Computed values

| Crystal | Space group | Case | Theory | Remark | Calculated maximum bandgap in the neighbourhood of the Fermi energy [eV] | Calculated E_LUMO − E_HOMO [eV] | experiment |
|---|---|---|---|---|---|---|---|
| SnSi4C5 | P3m1 | neutral Sn vacancy, 40-atom cell | r2SCAN+rVV10 | doubtful: the moment doesn't fit the electron count, so bands are partly filled on this k-mesh | 0.274 | 0.000 | - |
| vacancy-ordered double perovskite rubidium hexabromostannate | - | - | DFT-r2SCAN | - | 2.386 | 1.682 | - |
| trigonal Ga5AlP6 | P3m1, no. 156 | - | DFT-PBE | - | 1.365 | 1.365 | - |
| rhombohedral NaSbSe2 | R-3m, no. 166 | - | PBE+D3 | - | 0.623 | 0.623 | NaSbSe2 (Fm-3m): band gap = 1.3 eV (298 K, approximate) |
| InGaAs2 | Amm2 | - | DFT-r2SCAN | - | 0.336 | 0.336 | Ga0.5In0.5As (alloy): band gap = 0.8 eV (polycrystal, 100 K, direct, n = 5e16 to 2.5e18 cm-3, photoconductivity) |
| trigonal Ga2AlP2As | P3m1, no. 156 | - | PBE+D3 | - | 1.207 | 1.207 | - |
| orthorhombic ScAl3N4 | Pmm2, no. 25 | aluminum-site lead (site 2 of 2), 1 in 12 | DFT-PBE | - | 2.007 | 0.000 | - |
| Ba2ZrSnO6 | P4/mmm | N substituting for O (next to 2 Sn), 8.33% N | DFT-r2SCAN | - | 2.826 | 0.000 | undoped BaZr0.5Sn0.5O3 (alloy, Pm-3m): band gap = 4.2 eV (UV-vis diffuse reflectance at room temperature) |